First-principles data

DFT-LDA predicts that WMo3S8 [Pmm2] (+2% biaxial strain in the (010) plane) has a hole effective mass (harmonic mean over directions) of 0.667 mₑ.
GGA-PBEsol gives LaLuO3 [P-3m1] a formation energy from the elements of -3.57 eV/atom.
revTPSS gives GeSiO4 [Ima2] a calculated energy band gap of 4.39 eV.
LDA+SOC predicts that rock-salt SnS (remark: without LO-TO splitting) has a top zone-centre optical mode of 70 cm^-1.
GFN1-xTB (tight binding) gives CSi7 [P-4m2] a Debye temperature derived from elastic moduli of 606.7 K.
HSE predicts that PbSiP2 [P3m1] (at 8 GPa) has a calculated energy band gap of 0.00 eV.
GGA-PBE predicts that Hf3As2S3 [P-62m] (remark: doubtful: it includes the strain energy of another functional's geometry) has a formation energy from the elements of -1.14 eV/atom.
r²SCAN gives GaB2Sb3 [P3m1] (remark: doubtful: the result may have an error that comes from the set-up or the analysis) a mean radius of the first coordination shell around the antimony site of 2.383 Å.
r2SCAN+D3(BJ)-ATM gives YScSi2O7 [C2] a relative permittivity ε_r (electronic contribution, averaged over directions) of 3.217 and an orientationally averaged refractive index in the long-wavelength limit of 1.794.
BLYP gives CsCl-type HfIr (remark: doubtful: the cell is unstable against strain in DFT) an elastic modulus C11 of 184.3 GPa, an elastic modulus C12 of 201.0 GPa and an elastic modulus C44 of 53.35 GPa.
vdW-DF-cx gives Ba4Zr3SnO12 [P4/mmm] (+2% biaxial strain in the (001) plane, other dimensions held) an effective mass of electrons of 0.58 mₑ.
GGA-PBEsol predicts that Pb2ZrTiO6 [P4mm] has a V/N of 13.4 Å³/atom.
WC gives LaN [Fm-3m] (on the lattice of HoN) a N(E) within ~0.2 eV of E_F of 0.371 states/eV per atom and an average Fermi velocity of 6.142 10⁵ m/s.
B3LYP predicts that CdMg4O5 [I-4m2] (+1.6% biaxial strain in the (001) plane) has a calculated direct gap E_g,dir of 3.775 eV.
As measured, unstrained Mg3As2 (La2O3 type, P-3m1) has a = 4.264, c = 6.738 Å. As measured, unstrained Mg3As2 (Mn2O3 type, Ia-3) has a density of 3.148 g/cm³. GGA-PBEsol predicts that β-Mg3As2 [P-3m1] (-2% biaxial strain in the (10-10) plane) has a c-axis length of 6.544 Å, a density ρ of 3.598 g/cc, a mean NN distance of 2.643 Å, a minimum first-shell distance around Mg of 2.597 Å, a d_max from Mg to its first coordination shell of 2.967 Å and a lattice strain Δd/d_0 of the (10-10) planes of 1.903 %.
r²SCAN gives AgIn [C2/m] (+3% biaxial strain in the (001) plane, other dimensions held) (remark: without LO-TO splitting) a top zone-centre optical mode of 142 cm^-1.
GGA-PBEsol predicts that NaO [Immm] (-2.4% biaxial strain in the (010) plane) has a hole effective mass (harmonic mean over directions) of 2.703 mₑ.
PBE+rVV10L gives Zr4PtZn [C2/m] a N(E) within ~0.2 eV of E_F of 0.693 states/eV per atom.
SevenNet-l3i5 (machine-learned potential) predicts that MnFe2PdNi2 [Cm] has a softest optical mode frequency at q = 0 (negative if unstable) of 88.64 cm^-1.
rSCAN gives TlSe [P63/mmc] a N(E) within ~0.2 eV of E_F of 0.501 states/eV per atom and an average Fermi velocity of 5.768 10⁵ m/s.
PET-MAD-S 1.6 (machine-learned potential) gives L10 TiGa [P4/mmm] (-2.4% biaxial strain in the (001) plane) a V/N of 15.0 Å³/atom.
GGA-PBE predicts that CaNbO2S [P4/mmm] has a V/N of 16.2 Å³/atom.
GGA-PBE gives NiMoP2 [P63/mmc] (+2.4% uniaxial strain along [0001], other dimensions held) (remark: without LO-TO splitting) a top zone-centre optical mode of 369 cm^-1.
optB88-vdW predicts that Ag2VNbO6 [R3] has a calculated energy band gap of 1.61 eV.
In experiments on unstrained AlF3 (R-3c), the bulk modulus is 53.06 GPa (powder, 295 K, diamond-anvil X-ray diffraction). r²SCAN gives α-AlF3 [R-3c] (on the lattice of GaF3) an incompressibility of 29 GPa.
r²SCAN predicts that an isolated sheet of TaNbTe2Se2 has a work function Φ of 5.32 eV.
GGA-PBE gives a sheet of HfSnSe4 a work function Φ of 5.87 eV.
GGA-PBE gives CdCuSn2O6 [R3] a density ρ of 6.722 g/cc, a mean NN distance of 2.094 Å, an a-axis lattice constant of 5.465 Å, a c-axis length of 14.60 Å and an avg. NN distance at the Cu site (3 neighbors) of 2.103 Å.
GGA-PBEsol predicts that Sb2TiFeO6 [Pmm2] (remark: not the ground state) has a V/N of 13.0 Å³/atom.
GGA-PBE gives kappa-Co3AlC [Pm-3m] a V/N of 10.3 Å³/atom.
In experiments on BP (F-43m), the volume is 11.68 Å³/atom (diffraction). PET-OMat-S (machine-learned potential) predicts that zinc-blende BP has a V/N of 11.7 Å³/atom.
GGA-PBE predicts that La2FeScO6 [R-3] (+1.5% uniaxial strain along [0001]) (remark: doubtful: the run may have ended in a false, metastable or unconverged electronic or spin state) has a V/N of 12.4 Å³/atom.